silver magnesium gallium sulfide (AgMg2GaS4) (Pmn2_1, #31)
functional: SevenNet-l3i5 (machine-learned potential)
remark: without LO-TO splitting
maximum zone-center phonon frequency (no LO-TO splitting): 352 cm-1

tin silicide (SnSi7) (Amm2, #38)
functional: DFT-PBEsol
remark: doubtful: differences from other cells or methods may come from unequal k-meshes, smearings or other settings; without LO-TO splitting
maximum zone-center phonon frequency (no LO-TO splitting): 484 cm-1

SiGe (P3m1)
functional: PET-OMAD-S (machine-learned potential)
remark: without LO-TO splitting
maximum zone-center phonon frequency (no LO-TO splitting): 460 cm-1
lab value: Si0.5Ge0.5 (diamond-type random alloy, Fd-3m): highest zone-centre phonon 490 cm⁻¹ (film, 300 K, Raman scattering)

tin zinc oxide (SnZnO2) (P2_1/m, #11)
functional: SevenNet-l3i5+D3(BJ) (machine-learned potential)
remark: without LO-TO splitting
maximum zone-center phonon frequency (no LO-TO splitting): 515 cm-1

Ge3Si (P-6m2, #187), -2% uniaxial strain along [0001]
functional: Tersoff (force field)
remark: without LO-TO splitting
maximum zone-center phonon frequency (no LO-TO splitting): 516 cm-1

γ-MoC (P-6m2)
functional: BLYP
remark: without LO-TO splitting
maximum zone-center phonon frequency (no LO-TO splitting): 560 cm-1

MgAlCH (P4/mmm, #123)
functional: DFT-PBEsol
remark: without LO-TO splitting
maximum zone-center phonon frequency (no LO-TO splitting): 899 cm-1

silver aluminum selenide (AgAl5Se8) (F-43m, #216)
functional: MACE-MPA-0+D3(BJ) (machine-learned potential)
remark: without LO-TO splitting
maximum zone-center phonon frequency (no LO-TO splitting): 363 cm-1

aluminum vanadium nitride (Al3V3N8) (P-6, #174)
functional: MACE-MPA-0 (machine-learned potential)
remark: without LO-TO splitting
maximum zone-center phonon frequency (no LO-TO splitting): 791 cm-1

intermetallic TiWRuPt (P4mm, #99)
functional: DFT-PBE
remark: without LO-TO splitting
maximum zone-center phonon frequency (no LO-TO splitting): 252 cm-1

Zn3HgSSe2Te (Pm)
functional: PET-OMAD-S (machine-learned potential)
remark: without LO-TO splitting
maximum zone-center phonon frequency (no LO-TO splitting): 267 cm-1

vacancy-ordered double perovskite Cs2TeCl6 (Fm-3m), at 3 GPa
functional: DFT-r2SCAN
remark: without LO-TO splitting
maximum zone-center phonon frequency (no LO-TO splitting): 301 cm-1
lab value: Cs2TeCl6 (Fm-3m) at ambient pressure: highest zone-centre phonon 289 cm⁻¹ (single crystal, Raman)

intermetallic RuIrCo2 (P4/mmm, #123)
functional: PET-OMat-S (machine-learned potential)
remark: without LO-TO splitting
maximum zone-center phonon frequency (no LO-TO splitting): 220 cm-1

B8 beryllium selenide
functional: DFT-PBEsol
remark: without LO-TO splitting
maximum zone-center phonon frequency (no LO-TO splitting): 516 cm-1
lab value: BeSe (F-43m): highest zone-centre phonon 501 cm⁻¹ (film, Raman scattering)

scandium aluminum nitride (ScAl2N3) (P6_3mc, #186), +1.12% shear strain between [1-100] and [11-20]
functional: DFT-PBEsol
remark: without LO-TO splitting
maximum zone-center phonon frequency (no LO-TO splitting): 809 cm-1

hcp aluminum, +1.5% shear strain between [1-100] and [11-20]
functional: EAM (force field)
remark: without LO-TO splitting
maximum zone-center phonon frequency (no LO-TO splitting): 290 cm-1